DFT results

Formula	Symmetry	System	Theory	Result	experiment
Mg$_{3}$PbZn$_{2}$S$_{6}$	P1	-	BLYP+D3(BJ)	computed E$_{g}$^dir 2.435 eV	-
CrMnPt$_{6}$	P4/mmm	-2% (110) biaxial strain	r²SCAN	computed energy gap 0.0 eV	-
Ta2WGe2	P4/mbm	+3% biaxial strain in the (001) plane, other dimensions held	PET-OMAD-S (machine-learned potential)	strain energy 39.45 meV/atom; average in-plane normal stress (+ tensile, − compressive) 12.32 GPa	-
Ag$_{2}$HfWO$_{6}$	R3	-	r2SCANh	computed E$_{g}$^dir 3.340 eV; median of the optical transition energies 7.803 eV	-
LaCuO3	Pm-3m	at 8 GPa	PET-OMat-S (machine-learned potential)	mean atomic volume 11 Å³ per atom	LaCuO3 (P4/mmm) at ambient pressure: volume = 11.59 Å³/atom (diffraction)
Sc$_{2}$IrCu	Fm$\bar{3}$m	-	optB86b-vdW	mean atomic volume 17 Å³ per atom	-
Zr$_{2}$Se$_{3}$	R$\bar{3}$	-	PET-MAD-S 1.6 (machine-learned potential)	E$_{form}$ -1.6 eV/atom	-
L12 Fe$_{3}$Ga	-	uniaxial strain ∥ [110]: +1%	PBEsol+DMFT	largest paramagnetic-state d-shell local moment at long times 1.858 Bohr magnetons; maximum equal-time d-shell moment 2.361 Bohr magnetons	-
C$_{8}$H$_{18}$As$_{2}$O$_{4}$	C2/m	-	r2SCAN+rVV10	CBM effective mass 4.11 mₑ	-
C$_{8}$H$_{12}$O$_{4}$	P$\bar{1}$	-	optB86b-vdW	computed energy gap 3.2 eV	-
IrNi$_{11}$	P$\bar{6}$2m	-	PBEsol	E$_{form}$ 0.0 eV/atom	-
CdZn$_{4}$Se$_{3}$Te$_{2}$	Cm	-	r2SCAN+rVV10	E$_{form}$ -0.7 eV/atom	-
SrFeN$_{2}$	Cmce	-	r2SCAN+rVV10	computed energy gap 0.0 eV	-
FeGa3	P42/mnm	+1.5% uniaxial strain along [100], other dimensions held	LDA	computed E$_{g}$^dir 0.671 eV	-
ScAuAg	P4/mmm	-	PET-OMAD-S (machine-learned potential)	C44 60.75 GPa; VRH Poisson's ratio 0.323	-
H3PO4	Cm	at 1 GPa	rev-vdW-DF2	CBM effective mass 0.50 mₑ	-
InB$_{2}$NSb$_{2}$	P3m1	-	rMS-RPBEl	E$_{form}$ 0.3 eV/atom	-
Ir4Rh5Ni	P4/mmm	-	MACE-MPA-0 (machine-learned potential)	mean atomic volume 14 Å³ per atom	-
Ti4MoAl3	P4/mmm	on the lattice of Ti4MoRu3	r²SCAN	nearest-neighbor distance averaged over all atoms 2.666 Å; mean bond length between the Al site and its 8 nearest neighbours 2.700 Å	-
Ag2ZnSiS4	Pc	+1.5% uniaxial strain along [001]	PBEsol+D3	CBM effective mass 0.20 mₑ	-
TaP	I4$_{1}$md	uniaxial strain ∥ [001]: +1%	HSE06	mean atomic volume 16 Å³ per atom	-
Co$_{8}$Ni	I4/mmm	-	PBEsol	transverse elastic wave velocity in the polycrystal 3.503 km/s; Debye temperature Θ$_{D}$ from the average sound velocity 533.3 K	-
SnSe$_{2}$	R$\bar{3}$m	-	vdW-DF-cx	electronic density of states near the Fermi level (within about 0.2 eV) 0.225 states/eV per atom; average band velocity magnitude at E$_{F}$ 3.095 10⁵ m/s	-
MgGeS$_{2}$	P4/mmm	-	PBEsol	C44 36.31 GPa; VRH Poisson's ratio 0.226; v$_{L}$ (polycrystal) 6.223 km/s; transverse elastic wave velocity in the polycrystal 3.702 km/s; Debye temperature Θ$_{D}$ from the average sound velocity 463.5 K	-
Cs$_{2}$Li$_{2}$ZrSe$_{4}$	C222	-	PBEsol	CBM effective mass 0.99 mₑ	-
IrPd$_{2}$	I4/mmm	at 8 GPa	PBEsol+SOC	electronic density of states near the Fermi level (within about 0.2 eV) 1.631 states/eV per atom; average band velocity magnitude at E$_{F}$ 2.970 10⁵ m/s	-
Fe$_{5}$PdNi$_{6}$	Immm	-	PBEsol	magnetic moment per atom 1.4 Bohr magnetons per atom	-
Pd$_{6}$AgAl$_{2}$	Fmmm	with the lattice vectors of Pd$_{6}$CuAl$_{2}$	r²SCAN	computed energy gap 0.0 eV	-
Co$_{3}$Ni$_{4}$	I4/mmm	-	MS-B86bl	electronic density of states near the Fermi level (within about 0.2 eV) 0.851 states/eV per atom; spin polarization ratio near the Fermi energy -67.54 %; maximum atom-resolved spin moment 1.832 Bohr magnetons	-
RbAuSe	Cmcm	+1% (001) biaxial strain	PBEsol	static k value 9	-
La2RhCuB2N2	P-4m2	-	HSE06	bulk modulus B 153 GPa	-
W3MoO12	I4mm	+2.4% uniaxial strain along [100]	PBE0	computed energy gap 2.1 eV	-